Q: What does PBE give for a neutral missing O atom (site 5 of 6) in trigonal Cd1 O6 Zn5 (P3m1) (relative to the pure elements, supercell of 36 atoms) (remark: doubtful)?
A: The formation enthalpy is 3.8 eV.

Task: estimate the MS2 result for Pb at the Al position (next to 1 Cu and 3 Ru) in rhombohedral Al4 Cu1 Ru1 (R$\bar{3}$m) (1 of 16 replaced) (remark: doubtful: the average over energy may be far from the value at the Fermi level itself, and can even change the other way).
Answer: electronic density of states near the Fermi level (within about 0.4 eV) 0.373 states/eV per atom

Task: estimate the PBE result for the (100) surface of Al5P4As (I-4) (13.2 Å film).
Answer: γ$_{surf}$ 1.5 J/m²

When bulk Fe (Im-3m) is measured, the band gap is 0 eV (a metal, no gap).
Q: What does revPBE give for the (110) cubic Fe surface (Fm$\bar{3}$m) (d$_{slab}$ = 3.6 Å) (remark: doubtful)?
A: The calculated bandgap is 0.0 eV.

Task: estimate the PBEsol result for the (11$\bar{2}$0) rhombohedral B1 In1 P2 surface (R3m) (d$_{slab}$ = 7.3 Å).
Answer: γ$_{surf}$ 0.3 J/m²

As measured, GeSe (orthorhombic (GeS-type, Pnma)) has an ionisation energy of 5.47 eV (photoemission).
Task: estimate the HSE06 result for a 2D sheet of α-GeSe (thickness of 3 layers).
Answer: ionization energy 4.8 eV

Q: What does PBEsol give for As substituting for Se (site 1 of 3) in Cd4SSe3 (Cm) (1 in 12)?
A: The cell length a is 15.81 Å, the length of lattice vector b is 4.235 Å, the lattice parameter c is 7.344 Å, the mean distance between the dopant and its 4 nearest neighbours is 2.585 Å and the atomic volume change ΔΩ/Ω$_0$ is -0.162 %.

In experiments on Y2O3 (Ia-3), the band gap is 5.6 eV (approximate value).
Q: What does PBEsol give for A-type Y2O3 (P-3m1)?
A: The calculated largest energy gap near the Fermi level is 4.031 eV and the calculated energy of the lowest unoccupied state relative to the highest occupied state is 4.031 eV.

Task: estimate the r²SCAN+rVV10 result for a neutral Li interstitial defect in cotunnite-type SrH$_2$ (Pnma) (supercell size: 24 atoms) (remark: doubtful: the moment doesn't fit the electron count, so bands are partly filled on this k-mesh).
Answer: calculated largest energy gap near the Fermi level 3.401 eV and calculated energy of the lowest unoccupied state relative to the highest occupied state 0.000 eV

Task: estimate the MACE-MPA-0 (machine-learned potential) result for SnSiO4 (C2221).
Answer: Voigt–Reuss–Hill shear modulus 19.84 GPa and isotropic Young's modulus in the Voigt–Reuss–Hill (VRH) scheme 44.29 GPa

Q: What does PBEsol+U give for orthorhombic Co1 F4 Mg1 (Cmmm) (remark: doubtful)?
A: The hole conductivity effective mass (directional harmonic mean) is 7.001 m₀.

Q: What does WC give for the (100) tetragonal Bi1 In1 surface (P4/nmm) (d$_{slab}$ = 14.7 Å) (remark: doubtful: it includes the strain energy of another functional's geometry)?
A: The γ$_{surf}$ is 0.5 J/m².